Calculated properties

WC run on monoclinic BaAl₂O₄ [P2₁/m] (remark: doubtful: it includes the strain energy of another functional's geometry) finished: heat of formation = -3.0 eV atom⁻¹ [observed: BaAl2O4 (P63): formation enthalpy -2324 kJ/mol (298 K, Kubaschewski's thermochemical tables)]
rVV10 run on triclinic Mo₄ReS₅Se₅ [P1] finished: density of states within about 0.4 eV of the Fermi energy = 0.514 states/eV per atom, DOS spin polarization near E_F = 3.91 %, maximum spin magnetic moment on a single atom = 0.261 Bohr magnetons
DFT (r2SCAN) run on Ca6TiO8 [Fm-3m], N substituting for O (5-fold site), 12.5% N (remark: doubtful: two programs disagree under PBEsol) finished: maximum spin magnetic moment on a single atom = 0.515 Bohr magnetons
DFT (r2SCAN) run on tetragonal ordered In₀.₅Al₀.₅Ag₃ [P4/mmm] finished: density of states within about 0.4 eV of the Fermi energy = 0.276 states/eV per atom